DFT results

Bi6SeTe8 (P3m1, trigonal) by rev-vdW-DF2 (remark: doubtful: the gap is so narrow that the bands may be inverted) → conduction-band effective mass 0.11 m_e
L10 NiPt (P4/mmm), +4.5% shear strain between [001] and [100] by GGA-PBEsol → D(E) averaged from about 0.2 eV below to about 0.2 eV above EF 1.607 states/eV per atom, average vF 3.040 10⁵ m/s, spin polarisation of the electronic states near the Fermi level -35.96 %, maximum atom-resolved spin moment 0.617 Bohr magnetons, energy relative to the unstrained structure 11.22 meV per atom, shear stress component 6.099 GPa [experiment: unstrained Ni0.5Pt0.5 (alloy, Fm-3m): ordered moment = 0.28 μB (for Ni, magnetic diffuse neutron scattering)]
Cu3Co2Rh2Ir (Fmmm, orthorhombic) by SOGGA → D(E) averaged from about 0.2 eV below to about 0.2 eV above EF 1.516 states/eV per atom, spin polarisation of the electronic states near the Fermi level -46.99 %, maximum atom-resolved spin moment 1.594 Bohr magnetons
Rh3Zr2Y2 (R-3m, rhombohedral), -0.5% biaxial strain in the (0001) plane by r²SCAN → strain perpendicular to the (0001) plane 0.846 %
Cd2IrO4 (P2/m), on the lattice of Mn2IrO4 by GGA-PBEsol → net magnetization 0.11 Bohr magnetons per atom
TiCu2N2 (P-3m1, trigonal) by GGA-PBEsol → C33 236.4 GPa, C44 89.67 GPa, ν_VRH 0.291, polycrystalline longitudinal sound velocity 6.939 km s⁻¹, polycrystalline shear wave velocity 3.769 km s⁻¹, θD^el 583.1 K
Y3ScGeBiTe2 (Pm, monoclinic) by HSE03 → D(E) averaged from about 0.2 eV below to about 0.2 eV above EF 0.286 states/eV per atom
SnCdPbTe3 (P3m1, trigonal), +3.6% biaxial strain in the (0001) plane by PET-OMat-S (machine-learned potential) → energy relative to the unstrained structure 12.76 meV per atom, mean in-plane stress (negative in compression) 1.739 GPa
In2ZnN (Cmcm), +1.5% uniaxial strain along [100] by r²SCAN → cell volume per atom 17.0 Å³ per atom
GaAlNi3W (P4mm, tetragonal) by GGA-PBEsol → D(E) averaged from about 0.2 eV below to about 0.2 eV above EF 0.620 states/eV per atom
CuRh8 (I4/mmm, tetragonal) by GGA-PBEsol → compression modulus 276 GPa
CuCoTi4 (P4/mmm, tetragonal), on the lattice of Ti4CoAg by GGA-PBEsol → D(E) averaged from about 0.2 eV below to about 0.2 eV above EF 0.703 states/eV per atom, spin polarisation of the electronic states near the Fermi level 3.36 %, maximum atom-resolved spin moment 0.416 Bohr magnetons, magnetocrystalline anisotropy K per atom (K > 0 for an easy axis) 0.000 meV per atom, uniaxial magnetocrystalline anisotropy constant Ku (positive for easy axis) -0.004 MJ/m³, orbital part of the moment on the most strongly magnetic element 0.014 Bohr magnetons
Li2MgSiTe4 (I-42m, tetragonal) by GGA-PBEsol (remark: without LO-TO splitting) → top zone-centre optical mode 381 cm-1
ordered Mg0.25Zn0.75Pd (P4/mmm, tetragonal) by MACE-MPA-0 (machine-learned potential) → G_VRH 35.36 GPa, polycrystalline Young's modulus (Hill) 96.16 GPa, C11 172.6 GPa, C12 70.81 GPa, C13 109.0 GPa, C33 114.9 GPa
PdMoGe2Si2 (R-3m, rhombohedral) by GGA-PBEsol → enthalpy of formation -0.03 eV atom⁻¹
BaZn2As2 (P-3m1), +2% biaxial strain in the (0001) plane by HSE06 → strong-absorption edge at α = 10 × 10⁴ cm⁻¹ 1.861 eV, reflectance at 589 nm 40.92 %, RI at 589 nm 4.315, extinction coefficient at 589 nm 0.983, RI at 193 nm 1.347, extinction coefficient at 193 nm 2.352
Ni3Ru (Pm-3m, cubic), on the lattice of RuPd3 by WC → θD^el 304.1 K
4Hb-tantalum diselenide (P6_3/mmc, hexagonal), +2.4% biaxial strain in the (10-10) plane, other dimensions held by rev-vdW-DF2 → theoretical energy gap 0.00 eV [experiment: unstrained TaSe2 (phase not stated): band gap = 0 eV (a metal, no gap)]
Ni2PdCoMn4 (Cmmm, orthorhombic), at 10 GPa by r²SCAN → net magnetization 2.00 Bohr magnetons per atom
Ga4NP2As (P3m1, trigonal), on the lattice of Al4NP2As by mBEEF → D(E) averaged from about 0.2 eV below to about 0.2 eV above EF 0.045 states/eV per atom
TiNb3P4 (Pmm2) by PET-OMat-S (machine-learned potential) → cell volume per atom 15.3 Å³ per atom
In4SiO8 (C2/m, monoclinic) by r²SCAN (remark: doubtful) → hole effective mass (harmonic mean over directions) 6.888 m_e
PdFe5Pt2 (Imm2, orthorhombic) by HSE06 → theoretical energy gap 0.00 eV
AgMo (Pmma, orthorhombic) by GGA-PBEsol → cell volume per atom 15.8 Å³ per atom